{"formula": "cubic iron rhodium nitride (Fe3RhN)", "sg": "Pm-3m", "xc": "MACE-MPA-0 (machine-learned potential)", "volume [Å³/atom]": 11.5}
{"formula": "monoclinic ordered WGe0.8Si1.2", "sg": "Cm", "case": "ε_biax = +2% in the (001) plane, all other strains zero", "xc": "DFT-PBEsol", "nearest-neighbor distance averaged over all atoms [Å]": 2.627, "minimum first-shell distance around Ge [Å]": 2.621, "d_max from Ge to its first coordination shell [Å]": 2.795}
{"formula": "trigonal WSSe", "sg": "P3m1", "xc": "PBE+D3(BJ)", "E − E(P-6m2 ordering) [meV atom⁻¹]": -3.278}
{"formula": "rhombohedral BiSnSbSe4", "sg": "R3m", "case": "-1% [0001] uniaxial strain", "xc": "DFT-PBEsol", "volume [Å³/atom]": 25.8}
{"formula": "rhombohedral gallium aluminum oxide (GaAlO3)", "sg": "R3m", "case": "under biaxial strain of -0.8% in the (11-20) plane", "xc": "MACE-MPA-0 (machine-learned potential)", "volume [Å³/atom]": 9.7}
{"formula": "monoclinic SbBN2", "sg": "C2/m", "xc": "rev-vdW-DF2", "volume [Å³/atom]": 12.2}
{"formula": "rhombohedral bismuth ruthenium iron oxide (BiRuFe2O6)", "sg": "R3", "xc": "DFT-PBEsol", "magnetic moment [Bohr magnetons per atom]": 0.10}
{"formula": "TiSSe", "case": "sheet, at the lattice parameters of SnSSe", "xc": "DFT-PBE", "ionization potential (IP) [eV]": 6.09}
{"formula": "monoclinic ordered In0.5Ga0.5P", "sg": "Cm", "case": "under biaxial strain of -1% in the (001) plane", "xc": "PET-OMat-S (machine-learned potential)", "volume [Å³/atom]": 23.2}
{"formula": "D022 VPt3", "sg": "I4/mmm", "case": "-2% uniaxial strain along [110]", "xc": "DFT-PBE", "magnetic moment [Bohr magnetons per atom]": 0.14, "experiment": "unstrained VPt3 (I4/mmm): saturation moment per atom 0.025 μB (4.2 K, high-field magnetization to 150 kOe)"}
{"formula": "Zr3CN", "sg": "R3c", "case": "+3.6% biaxial strain in the (0001) plane", "xc": "DFT (LDA)", "volume [Å³/atom]": 15.1}
{"formula": "orthorhombic Au-Ag-Bi compound AuAg2Bi2", "sg": "Cmce", "xc": "DFT-PBE", "average DOS within approximately ±0.2 eV of the Fermi level [states/eV per atom]": 0.447}